[PBEsol] RbNiBr₃ (rubidium nickel tribromide) [P6₃/mmc, hexagonal], (11-20) facet, film thickness 14.5 Å (remark: not the ground state): valence band maximum below the vacuum level = 5.20 eV
[r2SCAN] CdSn₅TeS₅ [Cm, monoclinic]: conduction-band effective mass = 0.23 m₀
[AM05] Pd₂CuIn [P4/mmm, tetragonal], neutral vacant copper site (Va(Cu)), supercell size: 32 atoms: DOS near EF (about ±0.4 eV) = 0.261 states/eV per atom
[WC] In₅NP₃As(11-20) surface [R3m, rhombohedral], film thickness 6.1 Å (remark: doubtful: it includes the strain energy of another functional's geometry): surface energy = 0.64 J/m2
[r2SCAN+rVV10] V₇Pd [I4/mmm, tetragonal], neutral vacant vanadium site (Va(V)) (next to 4 Pd and 10 V), supercell size: 32 atoms: DOS near EF (about ±0.4 eV) = 1.074 states/eV per atom
[PBEsol] HfTa5Mo4 [P4/mmm], (101) surface, 6.3 Å film: surface energy = 3.19 J/m2
[rev-vdW-DF2] Hf₅Ti₂C₇ [P-1, triclinic]: DOS near EF (about ±0.4 eV) = 0.158 states/eV per atom
[PBEsol] Mg6Sn5Bi [C2/m]: DOS near EF (about ±0.4 eV) = 0.418 states/eV per atom
[r2SCAN] SrFeN₂ [Cmce, orthorhombic]: lattice parameter a = 5.519 Å, lattice parameter b = 10.97 Å, cell parameter along the c axis = 7.355 Å, ρ = 5.114 g/cm3, mean nearest-neighbour distance = 1.953 Å, average distance from Fe to its 4 nearest neighbors = 1.788 Å
[LDA] InPd₂SbBi [C2/m, monoclinic]: DOS near EF (about ±0.4 eV) = 0.368 states/eV per atom
[AM05] TaW2Mo [Fm-3m], neutral W vacancy, 32-atom cell, from the pure elements (remark: doubtful: it includes the strain energy of another functional's geometry): ΔEf = 3.98 eV
[r2SCAN] ordered W₀.₇₅Mo₀.₂₅C(11-20) surface [P-6m2, hexagonal], film thickness 5.8 Å: surface energy = 3.90 J/m2
[r2SCAN+SOC] ordered Sn₀.₅Ge₀.₂₅Si₀.₂₅ [P-3m1, trigonal]: DOS near EF (about ±0.2 eV) = 0.198 states/eV per atom
[PBEsol] ordered Mg₀.₂₅Zn₀.₇₅S [P3m1, trigonal], bromine-for-sulfur substitution (Br(S)) (site 7 of 8), 1/24 substitution: computed widest band gap in the vicinity of the Fermi level = 1.818 eV, computed occupied-unoccupied gap = 0.000 eV; vs measured: Mg0.25Zn0.75S (alloy, P63mc): band gap = 3.95 eV (film, 300 K, optical transmission)
[HSE06] FeCo₅Ni₁₂(010) surface [Cmmm, orthorhombic], film thickness 10.5 Å: DOS near EF (about ±0.2 eV) = 0.216 states/eV per atom, spin polarization around the Fermi energy = 19.90 %, largest on-site spin moment = 3.333 μB
[PBEsol] CdIn₄Sn₄ [Cm, monoclinic] (remark: doubtful): lattice parameter a = 13.65 Å
[PBEsol] ordered Nb₂Te₀.₅S₂.₅ [Cm, monoclinic]: DOS near EF (about ±0.4 eV) = 0.540 states/eV per atom, Nb₂Te₃–Nb₂S₃ mixing energy (C2/m endmembers as reference) = 70.78 meV atom⁻¹
[PBEsol] HfCo₆Zn₅, (010) film, around 12 Å thick, {110} surface in the parent cubic setting: DOS near EF (about ±0.2 eV) = 1.319 states/eV per atom
[BEEF-vdW] NbMo₁₁Al₄ [Amm2, orthorhombic], cadmium-for-aluminum substitution (Cd(Al)) (next to 11 Mo and 1 Nb), 1/8 substitution (remark: doubtful: it includes the strain energy of another functional's geometry): ΔE_sub = 2.51 eV
[HSE06] Zr₂GaC(11-20) surface [R3m, rhombohedral], film thickness 8.2 Å (remark: doubtful: it includes the strain energy of another functional's geometry): surface energy = 2.05 J/m2
[optB88-vdW] IrAsTe [Pmn2₁, orthorhombic], neutral vacant arsenic site (Va(As)), supercell size: 24 atoms (remark: doubtful): M_tot per cell = 0.000 μB, largest on-site spin moment = 0.000 μB
[PBEsol] SnSe (tin(II) selenide) [P2₁/m, monoclinic], sheet, 4 monolayers (remark: doubtful: the cells may differ in a second way, such as a distortion that only some of them made, so their differences needn't come from the stated change): valence band maximum below the vacuum level = 4.27 eV; vs measured: SnSe (orthorhombic (GeS-type, Pnma)): ionisation energy = 4.92 eV ((100) face, XPS secondary cut-off)
[rev-vdW-DF2] Mg₂HfPt₃(10-10) surface [P-3m1, trigonal], film thickness 11.8 Å (remark: doubtful: it includes the strain energy of another functional's geometry): surface energy = 1.76 J/m2
[optB88-vdW] Cu2HgGeS3Te [Cm], (010) surface, 7.9 Å film: valence band maximum below the vacuum level = 5.63 eV
[HSE06] Co₅Pt₇ [Cm, monoclinic], iridium-for-cobalt substitution (Ir(Co)) (site 4 of 5), 1/15 substitution: DOS near EF (about ±0.4 eV) = 0.386 states/eV per atom, spin polarization around the Fermi energy = -11.13 %, M_tot per cell = 37.14 μB, largest on-site spin moment = 2.435 μB
[r2SCAN] Hf5ZrRu6 [Cmmm]: volume = 16.9 Å^3/atom
[MACE-MPA-0 (machine-learned potential)] YCoSn(100) surface [Pnma, orthorhombic], film thickness 10.8 Å: surface energy = 1.36 J/m2
[LDA] Ni₂SnS₄ [Fd-3m, cubic]: volume = 17.2 Å^3/atom
[r2SCAN] Nb₂SC MAX phase(11-20) surface [P6₃/mmc, hexagonal], film thickness 4.9 Å: DOS near EF (about ±0.2 eV) = 0.493 states/eV per atom
[LDA] Ba4SrZn5 [P4/mmm], (101) surface, 11.6 Å film: computed band-gap energy = 0.00 eV
[PBEsol] Zr2VCo3 [R-3m]: DOS near EF (about ±0.4 eV) = 1.026 states/eV per atom, GH = 84.56 GPa, isotropic Young's modulus in the Voigt–Reuss–Hill (VRH) scheme = 221.4 GPa, elastic stiffness c11 = 342.1 GPa, elastic stiffness c12 = 101.8 GPa, elastic stiffness c13 = 130.2 GPa
[PBEsol+DMFT] Li2RuBr6 [P-31m], sheet, 1 layer: largest screened d-shell local moment in the paramagnetic phase = 1.775 μB, maximum short-time (τ = 0) d-shell moment = 2.162 μB